Q: What does r2SCAN+SOC give for Zn substituting for Al (next to 6 Al, 3 Cu and 3 W) in WMoCu2Al8 (P312) (1 in 24)?
A: The D(E) averaged from about 0.4 eV below to about 0.4 eV above EF is 0.521 states/eV per atom.

Task: estimate the HISS result for a barium atom occupying an yttrium lattice site (BaY) (site 1 of 2) in As5PY6 (C2/m) (1-in-18 replacement).
Answer: D(E) averaged from about 0.4 eV below to about 0.4 eV above EF 0.114 states/eV per atom

Task: estimate the GGA-PBEsol result for the (100) surface of UOS (P4/nmm) (5.6 Å film).
Answer: largest on-site spin moment 1.816 μB

Q: What does LDA give for the (001) face of Al2GeMn (Cmcm) (thickness t = 7.9 Å)?
A: The D(E) averaged from about 0.2 eV below to about 0.2 eV above EF is 0.442 states/eV per atom, the DOS spin polarization near EF is -47.26 % and the largest on-site spin moment is 0.523 μB.

Task: estimate the vdW-DF2 result for an antimony atom occupying a magnesium lattice site (SbMg) in CoF5Mg (C2/c) (1-in-8 replacement) (remark: not the ground state; doubtful: it includes the strain energy of another functional's geometry).
Answer: substitutional energy 3.3 eV

Task: estimate the GGA-PBEsol result for the (11-20) face of Al2AsGa2P3 (P3m1) (thickness t = 7.8 Å).
Answer: surface energy σ 0.8 J/m^2

Task: estimate the r²SCAN result for the (11-20) surface of KBr3 (R-3m) (10.6 Å film).
Answer: surface energy σ 0.1 J/m^2

Task: estimate the r²SCAN result for the (101) surface of La2Pd2Sn (P4/mbm) (12.2 Å film).
Answer: work function Φ 2.9 eV

Q: What does TM give for a sheet of WMoSSe3 (P21/m) (2 layers)?
A: The conduction-band effective mass is 0.82 m_e.

Task: estimate the HSE06 result for a magnesium atom occupying a silver lattice site (MgAg) in Ag2Pd9Pt (P4/mmm) (1-in-4 replacement).
Answer: D(E) averaged from about 0.4 eV below to about 0.4 eV above EF 0.887 states/eV per atom

Task: estimate the r²SCAN result for C4Cs3O4Rb (Amm2) (remark: doubtful).
Answer: directionally averaged hole effective mass (harmonic mean) 3.053 m_e

Q: What does HISS give for the (110) face of Ag5Zr3 (P4/mmm) (thickness t = 11.8 Å)?
A: The theoretical bandgap energy is 0.0 eV.

Q: What does MACE-MPA-0 (machine-learned potential) give for a neutral La vacancy (site 2 of 2) in La3Ag3Zn8 (C2/m) (28-atom cell, from the pure elements)?
A: The formation energy is 2.7 eV.

Task: estimate the GGA-PBEsol result for the (100) face of AgMnSnTe3 (P21/m) (thickness t = 15.1 Å).
Answer: magnetic moment per atom 0.7 Bohr magnetons per atom

Task: estimate the HSEsol result for the (010) face of CSi6Sn (Cm) (thickness t = 3.6 Å).
Answer: theoretical Eg (direct) 1.118 eV

Q: What does GGA-PBEsol give for Cd substituting for Pd in δ-Pd2Al3 (P-3m1) (1 in 18)?
A: The D(E) averaged from about 0.4 eV below to about 0.4 eV above EF is 0.232 states/eV per atom.

Task: estimate the r²SCAN result for Li substituting for Cu in LaCu2Sb2Se2O4 (I4/mmm) (1 in 8).
Answer: D(E) averaged from about 0.4 eV below to about 0.4 eV above EF 0.262 states/eV per atom

Task: estimate the MACE-MPA-0 (machine-learned potential) result for OSY (Cmce).
Answer: K0 98 GPa

Q: What does r²SCAN give for a neutral calcium vacancy (VCa) in calcium fluorosilicate (CaSiF6) (Fm-3m) (32-atom supercell, referenced to the pure elements)?
A: The formation energy is 15.6 eV.

Q: What does r²SCAN give for a neutral C vacancy (site 4 of 4) in Ti5NbAl2C4 (P3m1) (48-atom cell)?
A: The D(E) averaged from about 0.4 eV below to about 0.4 eV above EF is 0.355 states/eV per atom.

Q: What does TASK give for a sheet of SiBiTe3 (P-31m) (1 layer)?
A: The conduction band minimum below the vacuum level is 3.2 eV.

Q: What does r²SCAN give for Al4NiPt2Ru (I4/mmm)?
A: The a-axis length is 5.764 Å and the cell length c is 6.484 Å.

Task: estimate the MS-B86bl result for Nb4Ti5 (Fmmm).
Answer: theoretical bandgap energy 0.0 eV

Task: estimate the r²SCAN result for the (001) face of Al8Ir2V (Immm) (thickness t = 16.6 Å).
Answer: D(E) averaged from about 0.2 eV below to about 0.2 eV above EF 0.347 states/eV per atom

Task: estimate the HSE06 result for the (010) surface of LaSeO3F (P21/m) (3.7 Å film).
Answer: valence band maximum below the vacuum level 6.9 eV

Task: estimate the GGA-PBEsol result for silicon carbide (SiC) (P42/mnm).
Answer: atomic volume 11 Å³ per atom
In experiments on SiC (24-layer polytype, R3m), the volume is 10.37 Å³/atom (diffraction).

Q: What does MACE-MPA-0 (machine-learned potential) give for Fe substituting for Al in NiCuAl2 (Fm-3m) (1 in 16)?
A: The substitutional energy is 0.9 eV.

Q: What does GGA-PBEsol give for Sc2HfZrIr2Co2 (P-4m2)?
A: The atomic volume is 16 Å³ per atom.

Task: estimate the GGA-PBEsol result for Ir2Sc3Sn (P4/mmm).
Answer: D(E) averaged from about 0.4 eV below to about 0.4 eV above EF 0.472 states/eV per atom

Q: What does BLYP give for the (001) face of CaCu4P2 (P42/mnm) (thickness t = 7.5 Å)?
A: The theoretical bandgap energy is 0.0 eV.

Task: estimate the HSEsol result for a (100) film of Co2Hf2In (slab thickness of about 7 Å, indexed in the ordered cell, Co atoms nearest the surface replaced with Mn).
Answer: magnetic moment per atom 0.8 Bohr magnetons per atom

Q: What does HSE12 give for a sheet of Hf3SSe9Zr2 (Cm) (number of layers: 2)?
A: The valence band maximum below the vacuum level is 6.3 eV.